Q: What does r2SCAN+D4 give for GdAg<sub>2</sub> in #139?
A: The lattice constant a is 3.727 Å and the lattice constant c is 9.274 Å.
In experiments on it, a = 3.743, c = 9.352 Å (diffraction).

Task: estimate the BLYP result for Cr3Si-type Mo<sub>3</sub>Al.
Answer: lattice constant a 5.026 Å
Measurements on it find a = 4.95 Å (A15).